Simulation summary

According to SOGGA, In₂S₃ (space group P2₁/m, no. 11) has a volume of 23 Å³ per atom. Measurements on In2S3 (R-3c) find a volume of 21.83 Å³/atom (diffraction).
According to HSE06 hybrid DFT, KVCl₆ (space group F4̄3m, no. 216) (-1% uniaxial strain along [111]) has a volume of 30 Å³ per atom.
At the r²SCAN+rVV10 level, Ag₈Tl (space group I4/mmm, no. 139) shows a volume of 18 Å³ per atom.
At the r²SCAN+D3(BJ) level, C6H6N2O2 (space group Pna21) shows a volume of 9 Å³ per atom. In experiments on it, the volume is 9.22 Å³/atom (100 K, diffraction).
At the DFT (PBEsol) level, Co3NiAl2 (space group Cm) (+1.6% biaxial strain in the (100) plane) shows a volume of 11 Å³ per atom.
At the SOGGA level, NbNiPt (space group Pma2, no. 28) shows a volume of 14 Å³ per atom.
According to TM, Mo2GaC MAX phase (space group P63/mmc) (-0.75% uniaxial strain along [11-20]) (remark: doubtful: the cell isn't fully relaxed) has a volume of 13 Å³ per atom.
At the PET-OMat-S (machine-learned potential) level, Ru7Co (space group Fm-3m) (-0.8% biaxial strain in the (001) plane) shows a volume of 13 Å³ per atom.
According to HSE06 hybrid DFT, In₃Al₂As₂Sb₃ (space group Cm, no. 8) (+1% biaxial strain in the (001) plane) has a volume of 30 Å³ per atom.
According to sX-LDA, Na₃VTe₄ (space group R3m, no. 160) (at 3 GPa) has a volume of 26 Å³ per atom.
According to BEEF-vdW, ZrMnGe (space group I4/mmm) has a volume of 17 Å³ per atom.
At the HSE06 hybrid DFT level, YGaO₃ (space group Pm3̄m, no. 221) shows a volume of 11 Å³ per atom.